First-principles data

According to AM05, D019 Fe3Ga in P63/mmc (+3% biaxial strain in the (0001) plane) has a calculated E<sub>gap</sub> of 0.00 eV.

At the optB86b-vdW level, intermetallic VAu<sub>2</sub> in P6/mmm (remark: not the ground state; doubtful) shows a calculated E<sub>gap</sub> of 0.00 eV.

According to DFT-r2SCAN, Zr<sub>7</sub>C<sub>3</sub>N<sub>4</sub> in R-3m has a density of states within about 0.4 eV of the Fermi energy of 0.259 states/eV per atom.

At the DFT-PBEsol level, Sn<sub>3</sub>GeSi<sub>2</sub> in I-4m2 (remark: doubtful: it relaxed to a cell whose proportions differ from the given one's by over 8%) shows a calculated E<sub>gap</sub> of 0.15 eV.

According to HSE06+D3(BJ), C16F8I2 in P21/c has a calculated direct band gap of 2.908 eV and a hole effective mass (harmonic mean over directions) of 5.227 mₑ.

According to WC+SOC, HfC<sub>12</sub> (hafnium carbide) in Fm-3m has a density of states within about 0.4 eV of the Fermi energy of 0.420 states/eV per atom.

According to DFT-r2SCAN, HfCoSi (hafnium cobalt silicide) in Pnma (+2% biaxial (010) strain at constant perpendicular cell length) has a density of states within about 0.4 eV of the Fermi energy of 0.649 states/eV per atom, a strain energy of 14.79 meV per atom and a mean biaxial stress (tension positive) of 8.132 GPa.

Measurements on unstrained CsMnBr3 (P63/mmc) find a volume of 32.76 Å³/atom (diffraction). According to DFT-PBEsol, CsMnBr<sub>3</sub> (cesium manganese bromide) in P6<sub>3</sub>/mmc (ε<sub>biax</sub> = -2% in the (0001) plane) (remark: not the ground state) has a mean atomic volume of 30.5 A^3/atom.

According to TASK, dolomite MgCaC<sub>2</sub>O<sub>6</sub> in R-3 has an effective mass of electrons of 3.04 mₑ.

Experiment gives BP (zincblende, F-43m) an electron mass of 0.67 m_e (300 K). According to TPSS, BP in P4<sub>2</sub>/mnm has an effective mass of electrons of 0.35 mₑ.

At the DFT-PBEsol level, Cd5Be3S7Te in Cm shows a hole effective mass (harmonic mean over directions) of 0.509 mₑ and a median of the optical transition energies of 5.567 eV.

According to DFT (LDA), La3NbO7 in Pnma (remark: doubtful: it includes the strain energy of another functional's geometry) has a formation energy of -3.63 eV/atom.